Computed values

Cd₈O₂Se₅S (#1) by WC (remark: doubtful: it includes the strain energy of another functional's geometry) => formation energy from the elements -0.68 eV atom⁻¹
SrY₄Se₅ (#12) by r²SCAN => formation energy from the elements -2.08 eV atom⁻¹
YFeF6 (C2/m) by HSE06 (remark: doubtful: it includes the strain energy of another functional's geometry) => formation energy from the elements -3.41 eV atom⁻¹
Mo₂As₂P (#8) by r²SCAN-L (remark: doubtful: it includes the strain energy of another functional's geometry) => formation energy from the elements -0.33 eV atom⁻¹
Rh2NiGe (Fm-3m) by SOGGA (remark: doubtful: it includes the strain energy of another functional's geometry) => formation energy from the elements -0.35 eV atom⁻¹
stannite-type Cu₂HgSiTe₄ by r²SCAN => formation energy from the elements -0.15 eV atom⁻¹
CoNi₂ (#15) by HSE06 (remark: doubtful: it includes the strain energy of another functional's geometry) => formation energy from the elements -0.11 eV atom⁻¹
Na2CdTiO4 (I-4) by r²SCAN+D3(BJ)-ATM => formation energy from the elements -2.27 eV atom⁻¹
vacancy-ordered double perovskite cesium hexachlorotellurate by MS2 => formation energy from the elements -1.42 eV atom⁻¹
VFe4Pt5 (P4/mmm) by PBEsol => formation energy from the elements -0.28 eV atom⁻¹
MgB4 (Pnma) by r²SCAN => formation energy from the elements -0.18 eV atom⁻¹ [experiment: formation enthalpy -71.93 kJ/mol, or -0.1491 eV/atom (calorimetry)]
CaOCl (#12) by LDA (remark: doubtful: it includes the strain energy of another functional's geometry) => formation energy from the elements -2.47 eV atom⁻¹
AlNiTe₂Br₂ (#2) by rev-vdW-DF2 => formation energy from the elements -0.60 eV atom⁻¹
MnNi₄Si₆ (#121) by HSE06 (remark: doubtful: it includes the strain energy of another functional's geometry) => formation energy from the elements -0.26 eV atom⁻¹
BaPdGe (#198) by PBEsol => formation energy from the elements -0.77 eV atom⁻¹
Ti₄TaAl₅ (#123) by r²SCAN => formation energy from the elements -0.42 eV atom⁻¹
NbTa₃C₂ (#12) by PBEsol => formation energy from the elements -0.63 eV atom⁻¹
Hf₃Co₂Au₃ (#189) by vdW-DF-C09 (remark: doubtful: it includes the strain energy of another functional's geometry) => formation energy from the elements -0.54 eV atom⁻¹
In₃GaTeSe₂S (#6) by PET-OMAD-S+D3(BJ) (machine-learned potential) => formation energy from the elements -0.42 eV atom⁻¹
Ca₂Pd₃Al₄Ge (#115) by HSE06 => formation energy from the elements -0.75 eV atom⁻¹
Ca₄IrZn (#15) by LDA => formation energy from the elements -0.26 eV atom⁻¹
BaLa₂Pt (#166) by HSE06 (remark: doubtful: it includes the strain energy of another functional's geometry) => formation energy from the elements -0.60 eV atom⁻¹
NaCl-type gallium(II) telluride by HSE06 (remark: doubtful: it includes the strain energy of another functional's geometry) => formation energy from the elements -0.24 eV atom⁻¹ [experiment: GaTe (C2/m): formation enthalpy -78.8 kJ/mol (298 K, calorimetry)]
Co2GaGe (Fm-3m) by LDA (remark: doubtful: it includes the strain energy of another functional's geometry) => formation energy from the elements -0.18 eV atom⁻¹
MgYCo₂Cu₂ (#44) by r²SCAN-L => formation energy from the elements -0.19 eV atom⁻¹
InGa₂Te₄ (#121) by AM05 (remark: doubtful: it includes the strain energy of another functional's geometry) => formation energy from the elements -0.23 eV atom⁻¹
CoNiAl₃ (#44) by MACE-MPA-0 (machine-learned potential) => formation energy from the elements -0.31 eV atom⁻¹
Li₃BrI₂ (#44) by HSE06 => formation energy from the elements -1.52 eV atom⁻¹
Li2SiTeSe2 (Cmc21) by PET-OMat-S+D3(BJ) (machine-learned potential) => formation energy from the elements -0.76 eV atom⁻¹
Mg₈Pd₂Sn₃ (#65) by OFR2 (remark: doubtful: it includes the strain energy of another functional's geometry) => formation energy from the elements -0.27 eV atom⁻¹
Mg₃CdZn₄O₈ (#5) by r²SCAN => formation energy from the elements -2.00 eV atom⁻¹
Nb6Se3S (Amm2) by rev-vdW-DF2 => formation energy from the elements -0.68 eV atom⁻¹